Calculated properties

SnU (#166); hybrid DFT (HSE06) (remark: doubtful: it relaxed to a cell whose proportions differ from the given one's by over 8%); V/N 25.8 Å³/atom
InN (P42/mnm), -1.5% biaxial strain in the (001) plane; GFN1-xTB (tight binding); V/N 18.0 Å³/atom [experimental value: unstrained InN (P63mc): volume = 15.39 Å³/atom (diffraction)]
Co3MoRu4 (#35), under 3 GPa pressure; DFT (r2SCAN); V/N 12.6 Å³/atom
C2H6Cd (P21/c); rVV10; V/N 10.5 Å³/atom
CGe2Si7 (#44); MACE-MPA-0 (machine-learned potential); V/N 18.7 Å³/atom
Ga3HgIr4 (#123); DFT-PBEsol; V/N 14.6 Å³/atom
S2SeTeZn4 (#39); DFT (r2SCAN); V/N 22.4 Å³/atom
SnTe2 (#205), biaxially strained by +1.5% in the (111) plane; DFT-PBEsol; V/N 34.9 Å³/atom
CrFe2MoTi4 (#123); MS-B86bl (remark: doubtful: the cells may be in different spin or electronic states, so their differences needn't come from the stated change); V/N 13.8 Å³/atom
D03-ordered AlFe3; DFT-PBEsol; V/N 11.3 Å³/atom
NiTe2 (P63/mmc); DFT (LDA); V/N 22.6 Å³/atom [experimental value: NiTe2 (P-3m1): volume = 22.94 Å³/atom (diffraction)]
CaInNSr (#63); SevenNet-l3i5 (machine-learned potential); V/N 24.2 Å³/atom
NbWMoSe6 (Cm), at 2 GPa; r²SCAN+D3(BJ); V/N 20.0 Å³/atom
Cu3Au-type InNi3; hybrid DFT (HSE06); V/N 12.9 Å³/atom
AlAu6La2 (#164), +0.8% [0001] uniaxial strain; MACE-MPA-0 (machine-learned potential); V/N 22.2 Å³/atom
C6H6N2O5 (#14); r²SCAN+rVV10; V/N 9.6 Å³/atom [experimental value: volume = 10.14 Å³/atom (150 K, diffraction)]
CuInSn6 (#148); hybrid DFT (HSE06); V/N 26.0 Å³/atom
Nb3MnO6 (P6322); MACE-MPA-0 (machine-learned potential); V/N 13.0 Å³/atom [experimental value: Nb3MnO6 (Immm): volume = 11.77 Å³/atom (298 K, diffraction)]
Pd3PtCu4 (Im-3m); r²SCAN+SOC; V/N 13.2 Å³/atom
Ga2LaNi4Y (#187), biaxially strained by +3.6% in the (0001) plane; DFT (LDA); V/N 16.8 Å³/atom
Ag2CoSiTe4 (#82); DFT-PBEsol (remark: not the ground state); V/N 27.7 Å³/atom
TiAgCo2 (P4/mmm); mBEEF (remark: doubtful: it relaxed to a cell whose proportions differ from the given one's by over 8%); V/N 13.8 Å³/atom
Co3FeTi12 (#12); DFT-PBEsol; V/N 14.3 Å³/atom
Mo9TiZr2 (#71); SevenNet-l3i5 (machine-learned potential); V/N 16.7 Å³/atom
Mo2S4Te2V (#156); rev-vdW-DF2; V/N 20.4 Å³/atom
Fe2Te3 (#148); DFT-PBEsol; V/N 19.9 Å³/atom
MnCoB2 (Pmc21); DFT (LDA); V/N 7.6 Å³/atom
Cd2Pb2S3Se (#25); SCAN; V/N 30.8 Å³/atom
OSc4Zr (#15), +3% [100] uniaxial strain; SevenNet-0 (machine-learned potential); V/N 19.4 Å³/atom
C16H11BrO (#14), under 2 GPa pressure; r²SCAN+D3(BJ); V/N 9.2 Å³/atom [experimental value: C16H11BrO (P21/c) at ambient pressure: volume = 10.64 Å³/atom (153 K, diffraction)]
Cl5Sb (#194), under 1 GPa pressure; r²SCAN+D4; V/N 28.9 Å³/atom [experimental value: Cl5Sb (P63/mmc) at ambient pressure: volume = 32.43 Å³/atom (diffraction)]
MnNi4Sb3Y2 (#115); DFT (r2SCAN); V/N 18.2 Å³/atom